First-principles data

According to CHGNet 0.3.0 (machine-learned potential), TaNbS2F4 in P4/mmm (-2% uniaxial strain along [100]) (remark: doubtful: the cell isn't fully relaxed) has a cell volume per atom of 20.1 Å3/atom.
According to PET-OMat-S (machine-learned potential), cubic hafnium pyrovanadate in No. 205 (under biaxial strain of +2.4% in the (111) plane) has a cell volume per atom of 18.5 Å3/atom. When unstrained HfV2O7 (Pa-3) is measured, the volume is 16.77 Å³/atom (diffraction).
At the DFT (PBE) level, NiFe in No. 221 shows a cell volume per atom of 11.7 Å3/atom. Measurements on NiFe (P4/mmm) find a volume of 11.49 Å³/atom (diffraction).
At the rigid-ion Morse (force field) level, MgZn5O6 in R3 (-3% biaxial strain in the (10-10) plane) shows a cell volume per atom of 11.5 Å3/atom.
According to AM05, AuAg3In3Ga in Amm2 (-1% biaxial strain in the (010) plane) has a cell volume per atom of 19.0 Å3/atom.
At the DFT (PBE) level, CsCl-type MnNi (under biaxial strain of +2% in the (001) plane) shows a cell volume per atom of 12.6 Å3/atom. Measurements on unstrained MnNi (Pm-3m) find a volume of 13.23 Å³/atom (diffraction).
At the PBE+D3(BJ) level, ordered GaSe0.5S0.5 in No. 160 shows a cell volume per atom of 23.2 Å3/atom.
According to DFT (PBEsol), PbInSi in No. 194 (at 1.5 gigapascals) has a cell volume per atom of 23.2 Å3/atom.